PBEsol+U run on Pb2ZrTiO6 (Amm2) finished: calculated band gap = 2.18 eV
rev-vdW-DF2 run on RhCo (P-6m2) finished: calculated band gap = 0.00 eV
r²SCAN run on trigonal Cd2SSe (P3m1), fixed Hg2SSe cell finished: calculated band gap = 1.13 eV
GW (G0W0 from PBE) run on tetragonal Li2YInO4 (I-4m2) finished: calculated band gap = 4.21 eV
WC run on hexagonal Ti2PSn (P63/mmc) finished: calculated band gap = 0.00 eV
HSE06@PBE run on Mg6CdZnO8 (Cmmm) finished: calculated band gap = 3.73 eV
r²SCAN run on TiCl4 (P2/c) finished: calculated band gap = 2.80 eV
HSE06@PBE run on cubic boron antimonide (BSb) (F-43m) finished: calculated band gap = 1.20 eV
BLYP run on tetragonal MnFePd6 (P4/mmm) finished: calculated band gap = 0.00 eV
WC run on tetragonal Ba2CeWS6 (P4/mmm) finished: calculated band gap = 0.00 eV
HSE06@PBE run on thortveitite-type yttrium disilicate, uniaxially strained by +1.6% along [001], zero transverse strain finished: calculated band gap = 6.55 eV
HSE06 run on molybdenum trisulfide (MoS3), two-dimensional crystal, uniaxial Δa/a0 = -0.75%, with a the shortest lattice vector (remark: doubtful: the cells may differ in a second way, such as a distortion that only some of them made, so their differences needn't come from the stated change) finished: calculated band gap = 2.05 eV
r²SCANh run on MgHg3Te4 (Pm) finished: calculated band gap = 0.68 eV
LDA run on InGaSe2, sheet finished: calculated band gap = 1.62 eV
PBEsol run on Nb2S5 (Pmm2) finished: calculated band gap = 0.00 eV
HSE06 run on rhombohedral ScAl3O6 (R3) finished: calculated band gap = 7.19 eV
r²SCAN run on cubic VSi3 (Pm-3n) finished: calculated band gap = 0.00 eV
PBEsol run on orthorhombic HfTa7N8 (Cmmm) finished: calculated band gap = 0.00 eV
LDA run on tetragonal Ba4HfZrTi2O12 (I4/mmm), biaxially strained by +1% in the (001) plane finished: calculated band gap = 2.21 eV
LDA run on Ruddlesden-Popper strontium orthotitanate (I4/mmm) finished: calculated band gap = 1.97 eV [measured: optical gap 3.46 eV (from a Tauc plot for an indirect gap, at an unstated temperature, by diffuse reflectance, on a powder)]
PBE run on rock salt chromium nitride (Fm-3m), uniaxially strained by -3% along [111], zero transverse strain (remark: not the ground state) finished: calculated band gap = 0.00 eV
PBEsol run on HfCr2 (Fd-3m) finished: calculated band gap = 0.00 eV
LDA run on Mg2P2O7 (C2/m), on the lattice of Mg2As2O7 finished: calculated band gap = 4.53 eV
PBE run on IrCoSi4 (P4/mmm) finished: calculated band gap = 0.00 eV